First-principles data

According to Boltzmann equation in PET-MAD, on a structure that the potential relaxed and DFT didn't, cadmium(II) telluride (space group F-43m, no. 216) (temperature: 300) has an average phonon thermal conductivity at 300 K from Boltzmann transport with an ML potential of 5.61 W/(m·K), a lattice contribution to the thermal conductivity at 300 K, maximum over all directions (Boltzmann transport, machine-learnt potential) of 5.61 W/(m·K), a κ_L along the lowest-κ direction at 300 K (MLIP, BTE) of 5.61 W/(m·K), an anisotropy factor κ_lat(max)/κ_lat(min) at T = 300 K from the BTE with MLIP force constants of 1.00, a mean lattice contribution to the thermal conductivity at 300 K with all elements monoisotopic (Boltzmann equation, machine-learnt potential) of 5.74 W/(m·K) and a mode-averaged relative phonon linewidth ⟨Γ/ω⟩ (MLFF + BTE, 300 K) of 3.20 %. Measurements on it find a thermal conductivity of 5.714 W/(m K) (295 K, photopyroelectric).

At the Boltzmann equation in PET-MAD, on a structure that the potential relaxed and DFT didn't level, Ga1 O3 Sc1 (space group C2/m, no. 12) (temperature: 300) shows an average phonon thermal conductivity at 300 K from Boltzmann transport with an ML potential of 20.15 W/(m·K), a lattice contribution to the thermal conductivity at 300 K, maximum over all directions (Boltzmann transport, machine-learnt potential) of 28.57 W/(m·K), a κ_L along the lowest-κ direction at 300 K (MLIP, BTE) of 14.62 W/(m·K), an anisotropy factor κ_lat(max)/κ_lat(min) at T = 300 K from the BTE with MLIP force constants of 1.95, a mean lattice contribution to the thermal conductivity at 300 K with all elements monoisotopic (Boltzmann equation, machine-learnt potential) of 20.34 W/(m·K) and a mode-averaged relative phonon linewidth ⟨Γ/ω⟩ (MLFF + BTE, 300 K) of 1.06 %.

According to Boltzmann equation in PET-MAD, on a structure that the potential relaxed and DFT didn't, As2 Ge1 H1 Li1 O8 (space group Pc, no. 7) (temperature: 300) has an average phonon thermal conductivity at 300 K from Boltzmann transport with an ML potential of 2.49 W/(m·K), a lattice contribution to the thermal conductivity at 300 K, maximum over all directions (Boltzmann transport, machine-learnt potential) of 2.78 W/(m·K), a κ_L along the lowest-κ direction at 300 K (MLIP, BTE) of 2.15 W/(m·K), an anisotropy factor κ_lat(max)/κ_lat(min) at T = 300 K from the BTE with MLIP force constants of 1.29, a mean lattice contribution to the thermal conductivity at 300 K with all elements monoisotopic (Boltzmann equation, machine-learnt potential) of 2.50 W/(m·K) and a mode-averaged relative phonon linewidth ⟨Γ/ω⟩ (MLFF + BTE, 300 K) of 4.00 %.

At the Boltzmann equation in PET-MAD, on a structure that the potential relaxed and DFT didn't level, Cu2 Hg1 Se1 Si1 Te3 (space group Cm, no. 8) (temperature: 300) shows an average phonon thermal conductivity at 300 K from Boltzmann transport with an ML potential of 1.85 W/(m·K), a lattice contribution to the thermal conductivity at 300 K, maximum over all directions (Boltzmann transport, machine-learnt potential) of 1.96 W/(m·K), a κ_L along the lowest-κ direction at 300 K (MLIP, BTE) of 1.66 W/(m·K), an anisotropy factor κ_lat(max)/κ_lat(min) at T = 300 K from the BTE with MLIP force constants of 1.18, a mean lattice contribution to the thermal conductivity at 300 K with all elements monoisotopic (Boltzmann equation, machine-learnt potential) of 1.86 W/(m·K) and a mode-averaged relative phonon linewidth ⟨Γ/ω⟩ (MLFF + BTE, 300 K) of 2.74 %.

At the Boltzmann equation in PET-MAD, on a structure that the potential relaxed and DFT didn't level, dibismuth tetroxide (space group C2/c, no. 15) (temperature: 300, grain: 20) shows an average phonon thermal conductivity at 300 K from Boltzmann transport with an ML potential of 4.62 W/(m·K), a lattice contribution to the thermal conductivity at 300 K, maximum over all directions (Boltzmann transport, machine-learnt potential) of 6.33 W/(m·K), a κ_L along the lowest-κ direction at 300 K (MLIP, BTE) of 3.43 W/(m·K), an anisotropy factor κ_lat(max)/κ_lat(min) at T = 300 K from the BTE with MLIP force constants of 1.84, a mean lattice contribution to the thermal conductivity at 300 K with all elements monoisotopic (Boltzmann equation, machine-learnt potential) of 4.62 W/(m·K) and a mode-averaged relative phonon linewidth ⟨Γ/ω⟩ (MLFF + BTE, 300 K) of 2.11 %.

According to Boltzmann equation in PET-MAD, on a structure that the potential relaxed and DFT didn't, lanthanum stannate (space group Fd-3m, no. 227) (temperature: 300, grain: 20) has an average phonon thermal conductivity at 300 K from Boltzmann transport with an ML potential of 5.89 W/(m·K), a lattice contribution to the thermal conductivity at 300 K, maximum over all directions (Boltzmann transport, machine-learnt potential) of 5.89 W/(m·K), a κ_L along the lowest-κ direction at 300 K (MLIP, BTE) of 5.89 W/(m·K), an anisotropy factor κ_lat(max)/κ_lat(min) at T = 300 K from the BTE with MLIP force constants of 1.00, a mean lattice contribution to the thermal conductivity at 300 K with all elements monoisotopic (Boltzmann equation, machine-learnt potential) of 5.91 W/(m·K) and a mode-averaged relative phonon linewidth ⟨Γ/ω⟩ (MLFF + BTE, 300 K) of 2.11 %.

According to Boltzmann equation in PET-MAD, on a structure that the potential relaxed and DFT didn't, Ag1 As2 Ga3 Se2 (space group P-4m2, no. 115) (temperature: 300, grain: 20) has an average phonon thermal conductivity at 300 K from Boltzmann transport with an ML potential of 2.85 W/(m·K), a mean lattice contribution to the thermal conductivity at 300 K with all elements monoisotopic (Boltzmann equation, machine-learnt potential) of 2.88 W/(m·K), a mode-averaged relative phonon linewidth ⟨Γ/ω⟩ (MLFF + BTE, 300 K) of 2.17 %, an off-diagonal share of the lattice thermal conductivity at 300 K in an MLIP-based BTE calculation of 3.86 %, a four-phonon scattering rate normalized to the total rate for heat-carrying phonons at 300 K (BTE with MLP force constants) of 19.2 % and a phonon mean-free-path at a normalised accumulated thermal conductivity of 0.5 at 300 K (Peierls–Boltzmann equation, ML interatomic potential) of 16.6 nm.

According to Boltzmann equation in PET-OMat, on a structure that the potential relaxed and DFT didn't, Ca2 O3 V1 (space group P-3m1, no. 164) (temperature: 300) (remark: without scattering by spins) has an average phonon thermal conductivity at 300 K from Boltzmann transport with an ML potential of 22.65 W/(m·K), a lattice contribution to the thermal conductivity at 300 K, maximum over all directions (Boltzmann transport, machine-learnt potential) of 23.07 W/(m·K), a κ_L along the lowest-κ direction at 300 K (MLIP, BTE) of 21.80 W/(m·K), an anisotropy factor κ_lat(max)/κ_lat(min) at T = 300 K from the BTE with MLIP force constants of 1.06, a mean lattice contribution to the thermal conductivity at 300 K with all elements monoisotopic (Boltzmann equation, machine-learnt potential) of 23.44 W/(m·K) and a lattice thermal conductivity κ_a at 300 K (Boltzmann transport, ML potential) of 23.07 W/(m·K).

According to Boltzmann equation in PET-OMat, on a structure that the potential relaxed and DFT didn't, Fe4 Mn3 O24 P6 (space group P-1, no. 2) (temperature: 300) has an average phonon thermal conductivity at 300 K from Boltzmann transport with an ML potential of 2.08 W/(m·K), a lattice contribution to the thermal conductivity at 300 K, maximum over all directions (Boltzmann transport, machine-learnt potential) of 2.33 W/(m·K), a κ_L along the lowest-κ direction at 300 K (MLIP, BTE) of 1.69 W/(m·K), an anisotropy factor κ_lat(max)/κ_lat(min) at T = 300 K from the BTE with MLIP force constants of 1.38, a mean lattice contribution to the thermal conductivity at 300 K with all elements monoisotopic (Boltzmann equation, machine-learnt potential) of 2.08 W/(m·K) and a mode-averaged relative phonon linewidth ⟨Γ/ω⟩ (MLFF + BTE, 300 K) of 2.30 %.

According to Boltzmann equation in PET-OMat, on a structure that the potential relaxed and DFT didn't, Mg4 O5 V1 (space group R-3m, no. 166) (temperature: 300) (remark: without scattering by spins) has an average phonon thermal conductivity at 300 K from Boltzmann transport with an ML potential of 20.38 W/(m·K), a lattice contribution to the thermal conductivity at 300 K, maximum over all directions (Boltzmann transport, machine-learnt potential) of 22.75 W/(m·K), a κ_L along the lowest-κ direction at 300 K (MLIP, BTE) of 15.64 W/(m·K), an anisotropy factor κ_lat(max)/κ_lat(min) at T = 300 K from the BTE with MLIP force constants of 1.45, a mean lattice contribution to the thermal conductivity at 300 K with all elements monoisotopic (Boltzmann equation, machine-learnt potential) of 21.67 W/(m·K) and a lattice thermal conductivity κ_a at 300 K (Boltzmann transport, ML potential) of 22.75 W/(m·K).

According to Boltzmann equation in PET-MAD, on a structure that the potential relaxed and DFT didn't, magnesium metaborate (space group C2/c, no. 15) (temperature: 300) has an average phonon thermal conductivity at 300 K from Boltzmann transport with an ML potential of 18.02 W/(m·K), a lattice contribution to the thermal conductivity at 300 K, maximum over all directions (Boltzmann transport, machine-learnt potential) of 26.49 W/(m·K), a κ_L along the lowest-κ direction at 300 K (MLIP, BTE) of 10.79 W/(m·K), an anisotropy factor κ_lat(max)/κ_lat(min) at T = 300 K from the BTE with MLIP force constants of 2.45, a mean lattice contribution to the thermal conductivity at 300 K with all elements monoisotopic (Boltzmann equation, machine-learnt potential) of 18.50 W/(m·K) and a mode-averaged relative phonon linewidth ⟨Γ/ω⟩ (MLFF + BTE, 300 K) of 1.00 %.

At the Boltzmann equation in PET-MAD, on a structure that the potential relaxed and DFT didn't level, SrGeTeO6 (space group P312) (temperature: 300) shows an average phonon thermal conductivity at 300 K from Boltzmann transport with an ML potential of 9.46 W/(m·K), a lattice contribution to the thermal conductivity at 300 K, maximum over all directions (Boltzmann transport, machine-learnt potential) of 11.47 W/(m·K), a κ_L along the lowest-κ direction at 300 K (MLIP, BTE) of 5.46 W/(m·K), an anisotropy factor κ_lat(max)/κ_lat(min) at T = 300 K from the BTE with MLIP force constants of 2.10, a mean lattice contribution to the thermal conductivity at 300 K with all elements monoisotopic (Boltzmann equation, machine-learnt potential) of 9.64 W/(m·K) and a mode-averaged relative phonon linewidth ⟨Γ/ω⟩ (MLFF + BTE, 300 K) of 1.10 %.

At the Boltzmann equation in PET-MAD, on a structure that the potential relaxed and DFT didn't level, magnesium germanium nitride (space group Pna21, no. 33) (temperature: 300) shows an average phonon thermal conductivity at 300 K from Boltzmann transport with an ML potential of 62.89 W/(m·K), a lattice contribution to the thermal conductivity at 300 K, maximum over all directions (Boltzmann transport, machine-learnt potential) of 67.65 W/(m·K), a κ_L along the lowest-κ direction at 300 K (MLIP, BTE) of 59.90 W/(m·K), an anisotropy factor κ_lat(max)/κ_lat(min) at T = 300 K from the BTE with MLIP force constants of 1.13, a mean lattice contribution to the thermal conductivity at 300 K with all elements monoisotopic (Boltzmann equation, machine-learnt potential) of 69.10 W/(m·K) and a mode-averaged relative phonon linewidth ⟨Γ/ω⟩ (MLFF + BTE, 300 K) of 0.42 %.

According to Boltzmann equation in PET-OMAD, on a structure that the potential relaxed and DFT didn't, Sn2 Te3 (space group R-3m, no. 166) (temperature: 300) (remark: without scattering by electrons; metallic, and in good metals electrons carry most of the heat; the lattice part leaves out scattering by electrons, so may be too high) has an average phonon thermal conductivity at 300 K from Boltzmann transport with an ML potential of 1.88 W/(m·K), a lattice contribution to the thermal conductivity at 300 K, maximum over all directions (Boltzmann transport, machine-learnt potential) of 1.92 W/(m·K), a κ_L along the lowest-κ direction at 300 K (MLIP, BTE) of 1.79 W/(m·K), an anisotropy factor κ_lat(max)/κ_lat(min) at T = 300 K from the BTE with MLIP force constants of 1.07, a mean lattice contribution to the thermal conductivity at 300 K with all elements monoisotopic (Boltzmann equation, machine-learnt potential) of 1.90 W/(m·K) and a lattice thermal conductivity κ_a at 300 K (Boltzmann transport, ML potential) of 1.92 W/(m·K).

According to Boltzmann equation in PET-MAD, on a structure that the potential relaxed and DFT didn't, Al1 Cu2 Ga1 S4 (space group I-4, no. 82) (temperature: 300) has an average phonon thermal conductivity at 300 K from Boltzmann transport with an ML potential of 5.47 W/(m·K), a lattice contribution to the thermal conductivity at 300 K, maximum over all directions (Boltzmann transport, machine-learnt potential) of 5.49 W/(m·K), a κ_L along the lowest-κ direction at 300 K (MLIP, BTE) of 5.46 W/(m·K), an anisotropy factor κ_lat(max)/κ_lat(min) at T = 300 K from the BTE with MLIP force constants of 1.01, a mean lattice contribution to the thermal conductivity at 300 K with all elements monoisotopic (Boltzmann equation, machine-learnt potential) of 5.49 W/(m·K) and a mode-averaged relative phonon linewidth ⟨Γ/ω⟩ (MLFF + BTE, 300 K) of 3.56 %.

According to Boltzmann equation in PET-MAD, on a structure that the potential relaxed and DFT didn't, magnesium monoxide (space group Fm-3m, no. 225) (temperature: 300) has an average phonon thermal conductivity at 300 K from Boltzmann transport with an ML potential of 53.96 W/(m·K), a lattice contribution to the thermal conductivity at 300 K, maximum over all directions (Boltzmann transport, machine-learnt potential) of 53.96 W/(m·K), a κ_L along the lowest-κ direction at 300 K (MLIP, BTE) of 53.96 W/(m·K), an anisotropy factor κ_lat(max)/κ_lat(min) at T = 300 K from the BTE with MLIP force constants of 1.00, a mean lattice contribution to the thermal conductivity at 300 K with all elements monoisotopic (Boltzmann equation, machine-learnt potential) of 62.68 W/(m·K) and a mode-averaged relative phonon linewidth ⟨Γ/ω⟩ (MLFF + BTE, 300 K) of 0.70 %. In experiments on it, the thermal conductivity is 34.3 W/(m K) (298 K).